Computed values

monoclinic CaRbBrI2 in P21/m, no. 11, tellurium substitutional on bromine, substitution level 1/6 | hybrid DFT (HSE06) | a-axis lattice constant 9.606 angstrom | unit-cell edge length b 4.702 angstrom | c-axis lattice parameter 9.990 angstrom | mean nearest-neighbor distance dNN of the dopant site 3.026 angstrom | atomic volume change ΔΩ/Ω0 1.952 %
hexagonal Ga3Ta2Hf3 in P63/mcm, no. 193, silicon substitutional on gallium, substitution level 1/12 | DFT (r2SCAN) | a-axis lattice constant 7.869 angstrom | c-axis lattice parameter 5.424 angstrom | avg. dopant–NN distance (11 neighbors) 2.853 angstrom | atomic volume change ΔΩ/Ω0 -0.416 %
SrZnO2 in Pna21 | DFT-PBEsol | a-axis lattice constant 6.245 angstrom | unit-cell edge length b 7.192 angstrom | c-axis lattice parameter 5.517 angstrom | ρ_calc 4.960 g cm⁻³ | nearest-neighbor distance averaged over all atoms 2.060 angstrom | shortest interatomic contact 1.950 angstrom
triclinic W2Nb2Se5Te3 in P1, no. 1, bismuth substitutional on tellurium (site 3 of 3), substitution level 1/6 | r2SCAN+D3(BJ) | a-axis lattice constant 3.406 angstrom | unit-cell edge length b 5.958 angstrom | c-axis lattice parameter 13.98 angstrom | avg. dopant–NN distance (3 neighbors) 3.007 angstrom | atomic volume change ΔΩ/Ω0 -0.674 %
orthorhombic Cu4AgCa2As3 in C222, no. 21, silicon substitutional on arsenic (4-fold site), substitution level 1/9 | DFT (r2SCAN) | a-axis lattice constant 5.809 angstrom | unit-cell edge length b 5.828 angstrom | c-axis lattice parameter 10.35 angstrom | avg. dopant–NN distance (4 neighbors) 2.440 angstrom | atomic volume change ΔΩ/Ω0 -0.539 %
B11 TiAu in P4/nmm | DFT (r2SCAN) | a-axis lattice constant 3.325 angstrom | c-axis lattice parameter 6.090 angstrom; vs experiment: a = 3.335, c = 6.028 Å
monoclinic In3N2P in Cc, no. 9 | DFT (r2SCAN) | a-axis lattice constant 11.20 angstrom | unit-cell edge length b 6.516 angstrom | c-axis lattice parameter 7.059 angstrom
trigonal In2Ti7ScC4P2 in P3m1, no. 156, pair in the middle configuration | DFT (r2SCAN) | a-axis lattice constant 6.371 angstrom | c-axis lattice parameter 12.92 angstrom | d_min(Sc–Sc) 4.484 angstrom
2H-WS2 in P63/mmc, no. 194, gold substitutional on tungsten, substitution level 1/8 | r2SCAN+D3(BJ) | a-axis lattice constant 3.222 angstrom | c-axis lattice parameter 12.33 angstrom | avg. dopant–NN distance (6 neighbors) 2.549 angstrom | atomic volume change ΔΩ/Ω0 2.920 %
trigonal SnPbMgS3 in P3m1, no. 156, aluminum substitutional on tin (site 1 of 2), substitution level 1/8 | DFT (r2SCAN) | a-axis lattice constant 3.881 angstrom | c-axis lattice parameter 20.94 angstrom | avg. dopant–NN distance (6 neighbors) 2.528 angstrom | atomic volume change ΔΩ/Ω0 -0.872 %
orthorhombic TlNaO in Pmmn, no. 59, lead substitutional on thallium, substitution level 1/8 | DFT (r2SCAN) | a-axis lattice constant 3.458 angstrom | unit-cell edge length b 4.473 angstrom | c-axis lattice parameter 7.929 angstrom | avg. dopant–NN distance (2 neighbors) 2.220 angstrom | atomic volume change ΔΩ/Ω0 1.014 %
monoclinic AlGaAsSb in Cm, no. 8 | DFT (r2SCAN) | a-axis lattice constant 5.918 angstrom | unit-cell edge length b 5.335 angstrom | c-axis lattice parameter 6.033 angstrom | ρ_calc 5.813 g cm⁻³ | nearest-neighbor distance averaged over all atoms 2.634 angstrom | ∠(a, c) of the conventional cell 118.4 deg